DFT results

At the CHGNet 0.3.0 (machine-learned potential) level, BaPd2P2 (space group P4/mmm, no. 123) (under an applied pressure of 1 GPa) shows an atomic volume of 21.2 Å3/atom.
In the lab, LuBi2O4Cl (P4/mmm) shows a volume of 16.18 Å³/atom (diffraction). According to DFT-r2SCAN, LuBi2O4Cl (space group P4/mmm, no. 123) has an atomic volume of 16.5 Å3/atom.
Experimentally, YIr2Si2 (P4/nmm) at ambient pressure has a volume of 16.12 Å³/atom (293 K, diffraction). At the DFT (LDA) level, ThCr2Si2-type YIr2Si2 (under an applied pressure of 3 GPa) shows an atomic volume of 15.6 Å3/atom.
When IrSn2 (Fm-3m) is measured, the volume is 21.22 Å³/atom (diffraction). At the CHGNet 0.3.0 (machine-learned potential) level, IrSn2 (space group Fm-3m, no. 225) shows an atomic volume of 22.0 Å3/atom.
As measured, Rh2P (Fm-3m) has a volume of 13.85 Å³/atom (diffraction). At the DFT-r2SCAN level, antifluorite Rh2P shows an atomic volume of 13.9 Å3/atom.
According to CHGNet 0.3.0 (machine-learned potential), MnFeNi2 (space group I-4m2) (remark: not the ground state) has an atomic volume of 11.4 Å3/atom.
According to DFT (LDA), CuAu-ordered GaInP2 (space group P-4m2) has an atomic volume of 22.3 Å3/atom.
According to PET-OMat-S (machine-learned potential), ScTaH2 (space group Pmmm, no. 47) (-0.75% biaxial strain parallel to (001)) has an atomic volume of 11.4 Å3/atom.
Experiment gives unstrained Ta2O5 (Pmmm) a volume of 12.73 Å³/atom (diffraction). At the DFT (LDA) level, Ta2O5 (space group Pmm2) (-1.6% biaxial strain in the (001) plane) shows an atomic volume of 11.9 Å3/atom.
In the lab, CuAl (C2/m) shows a volume of 14.03 Å³/atom (diffraction). According to DFT (LDA), CuAl (space group Pm-3m, no. 221) has an atomic volume of 12.5 Å3/atom.
In experiments on unstrained TiSi2 (Fddd), the volume is 14.14 Å³/atom (diffraction). At the DFT-PBE level, C49-TiSi2 (uniaxial [010] strain of +1%) shows an atomic volume of 14.4 Å3/atom.
At the PET-MAD-S 1.6+D3(BJ) (machine-learned potential) level, SrPbAsBr (space group Pmm2, no. 25) shows an atomic volume of 42.8 Å3/atom.
Measurements on TiN (Fm-3m) find a volume of 9.51 Å³/atom (diffraction). At the r²SCAN+rVV10 level, TiN shows an atomic volume of 9.4 Å3/atom.
According to DFT (LDA), NiAgCu2 (space group P-3m1) has an atomic volume of 12.1 Å3/atom.
According to MACE-MPA-0+D3(BJ) (machine-learned potential), HfZr3Se8 (space group P-3m1) (+0.5% biaxial strain in the (0001) plane) has an atomic volume of 24.6 Å3/atom.
At the rev-vdW-DF2 level, WMo3Te8 (space group Imm2) (at 4.5 GPa) shows an atomic volume of 23.3 Å3/atom.